Computed values

* NiPdPt$_{2}$Si$_{4}$ (space group Pm, #6): LAK (remark: doubtful: it includes the strain energy of another functional's geometry) energy of formation -0.5 eV/atom
* Lu2ScInN (space group P4/mmm), on the lattice of Y2ScInN: DFT (r2SCAN) density of states within about 0.2 eV of the Fermi level 0.480 states/eV per atom, shear modulus (Hill average) 67.35 GPa, Young's modulus (Hill average) 158.1 GPa, elastic constant C11 160.9 GPa, elastic constant C12 27.86 GPa, elastic constant C13 45.22 GPa
* AsIn$_{6}$NP$_{4}$ (space group P3m1, #156): DFT (PBEsol) volume 24 Å³/atom
* B$_{6}$Nb$_{4}$W (space group Cmmm, #65): DFT (r2SCAN) energy of formation -0.7 eV/atom
* AuGaS2 (space group I-42d), on the lattice of AgGaS2: rSCAN calculated smallest direct gap 0.337 eV
* La$_{2}$PdPtY$_{3}$ (space group P-1, #2), under biaxial strain of +1.5% in the (001) plane: DFT (PBEsol) volume 27 Å³/atom
* CuGa$_{2}$In$_{2}$O$_{8}$Zn (space group Pm, #6), ε_[010] = +1%, uniaxial: DFT (r2SCAN) largest spin moment on one atom 0.680 μB, energy relative to the unstrained cell 0.309 meV/atom, uniaxial stress, positive in tension 0.981 GPa
* MgMo$_{5}$Te$_{8}$ (space group F-43m, #216): DFT (PBEsol) (remark: doubtful: the gap is so narrow that the bands may be crossed or inverted) calculated band gap 0.1 eV
* beta-cristobalite silica (space group I-42d, #122), (100) plane strained biaxially by +2.4%, remaining dimensions unchanged: DFT-LDA (remark: doubtful) hole mass (harmonic mean over directions) 7.418 m_e
* Ba$_{2}$BiBr (space group R-3m, #166), under biaxial strain of -1% in the (0001) plane: DD-RSH-CAM calculated smallest direct gap 1.677 eV
* Ag$_{2}$CdSSiTe$_{3}$ (space group Cm, #8), ordering with Cm symmetry, 67% of pairs unlike: PET-MAD-S 1.6 (machine-learned potential) volume 29 Å³/atom
* Ni5BiIn9 (space group P31m): BEEF-vdW (remark: doubtful: it includes the strain energy of another functional's geometry) energy of formation 0.1 eV/atom
* ordered Ga$_{0.75}$Al$_{0.25}$P$_{0.25}$Sb$_{0.75}$ (space group R3m, #160): PET-OMAD-S (machine-learned potential) shear modulus (Hill average) 28.03 GPa, Young's modulus (Hill average) 71.57 GPa, elastic constant C11 94.22 GPa, elastic constant C12 34.14 GPa, elastic constant C13 29.34 GPa, elastic constant C33 107.0 GPa
* Ge$_{2}$HgSe$_{4}$Sn (space group Cmmm, #65): rMS-RPBEl density of states within about 0.2 eV of the Fermi level 0.210 states/eV per atom
* RhMnNi2Se8 (space group C2/m), at 4 GPa: DFT (r2SCAN) (remark: not the ground state) net moment 0.2 μB/atom
* AlFe$_{7}$ (space group I4/mmm, #139), under biaxial strain of +3.6% in the (001) plane: PBEsol+DMFT calculated band gap 0.0 eV
* ordered Ta$_{0.5}$Nb$_{0.5}$Mo$_{6}$ (space group R-3, #148), under biaxial strain of +1.5% in the (0001) plane: vdW-DF2 density of states within about 0.4 eV of the Fermi level 0.596 states/eV per atom
* UNiC2 (space group P4/nmm): DFT (r2SCAN) density of states within about 0.2 eV of the Fermi level 0.438 states/eV per atom, spin polarisation near the Fermi level 36.00 %, largest spin moment on one atom 1.008 μB
* B$_{2}$O$_{6}$PbZr (space group R-3, #148): DFT (r2SCAN) bulk modulus 114 GPa
* CdK$_{2}$O$_{4}$Ti (space group I-4, #82), sheared by +3.38% between the [001] and [110] axes: DFT (r2SCAN) (remark: doubtful) hole mass (harmonic mean over directions) 5.134 m_e
* As$_{4}$IrRh$_{3}$Ti$_{4}$ (space group P-43m, #215), in the unit cell of Hf$_{4}$IrRh$_{3}$As$_{4}$: DFT (PBEsol) hole mass (harmonic mean over directions) 0.502 m_e, shear modulus (Hill average) 51.92 GPa, Young's modulus (Hill average) 134.8 GPa, elastic constant C11 161.0 GPa, elastic constant C12 86.38 GPa
* Br$_{4}$Cl$_{2}$LuY (space group C2, #5), under biaxial strain of +1.5% in the (001) plane: r2SCANh calculated smallest direct gap 5.450 eV
* alpha-PbO2-type tin dioxide (space group Pbcn, #60), ε_[001] = +2.4%, uniaxial: HSEsol calculated smallest direct gap 2.921 eV, median energy of the optical transitions 10.64 eV; vs expt.: SnO2 (Pbcn): band gap = 3.74 eV (film, optical transmission)
* Co$_{3}$NP (space group Cmcm, #63): DFT (PBEsol) elastic Debye temperature 581.2 K